Task: estimate the r2SCAN meta-GGA result for the potassium vanadium antimonide KVSb (P4/nmm) (remark: the magnetic order is undecided).
Answer: net spin moment 1.0 μB/atom

Task: estimate the HSE06 hybrid DFT result for KBaBiHfO6 (F-43m).
Answer: computed VBM–CBM gap 3.0 eV

Task: estimate the r2SCAN meta-GGA result for the magnesium osmium germanide MgOsGe2 (Cmcm).
Answer: density 9.36 g/cm3, signed distance to the hull of all other phases (positive above) 19 meV/atom, crystal binding energy relative to isolated atoms 4.54 eV per atom and DOS(EF) 0.15 per eV per atom

Task: estimate the r2SCAN meta-GGA result for the Mg-Pt-Au compound MgPtAu4 (Cmmm).
Answer: E_f -0.3 eV per atom

Task: estimate the r2SCAN+rVV10 result for the cesium scandium chloride CsScCl4 (P-62m).
Answer: net spin moment 0.0 μB/atom

Q: What does r2SCAN meta-GGA give for the copper scandium sulfide CuScS2 (Pnma)?
A: The V/N is 18 A^3/atom.
Experimentally, CuScS2 (P3m1) has a volume of 18.40 Å³/atom (diffraction).

Task: estimate the r2SCAN meta-GGA result for VSeS (P3m1) (remark: the magnetic order is undecided).
Answer: maximum local magnetic moment 1.13 μ_B, magnetization 0.20 T, magnitude of the spin polarisation of the Fermi-level density of states 78 % and FM stabilisation energy against the most favourable competing order 2 meV per magnetic atom

Task: estimate the r2SCAN+rVV10 result for Cs2GaTeI3 (Amm2).
Answer: E_f -1.2 eV per atom

Task: estimate the r2SCAN meta-GGA result for the Mg-Hf-Sn compound MgHfSn (P63/mmc).
Answer: net spin moment 0.3 μB/atom

Q: What does r2SCAN+rVV10 give for the manganese iron rhodium chloride MnFeRhCl6 (P21212)?
A: The V/N is 21 A^3/atom.

Q: What does r2SCAN meta-GGA give for the Tc-Mn-Ir compound TcMn6Ir6 (Immm)?
A: The E_f is -0.4 eV per atom.

Q: What does r2SCAN meta-GGA give for LaRh2Ge2 (P4/nmm)?
A: The V/N is 19 A^3/atom.

Q: What does r2SCAN meta-GGA give for the La-Mn-Ga-Al compound LaMnGa2Al (I-4m2)?
A: The maximum local magnetic moment is 3.85 μ_B, the magnetization is 0.45 T, the magnitude of the spin polarisation of the Fermi-level density of states is 33 % and the FM stabilisation energy against the most favourable competing order is 99.9 meV per magnetic atom.

Task: estimate the DFT (PBE) result for Gd2CS (P63/mmc).
Answer: maximum local magnetic moment 6.88 μ_B, magnetization 2.04 T, magnitude of the spin polarisation of the Fermi-level density of states 100 % and FM stabilisation energy against the most favourable competing order 1 meV per magnetic atom

Task: estimate the r2SCAN meta-GGA result for the thallium sulfide TlS (C2).
Answer: net spin moment 0.0 μB/atom

Q: What does r2SCAN+U give for the cesium iron titanium oxide CsFeTiO4 (Pna21)?
A: The V/N is 19 A^3/atom.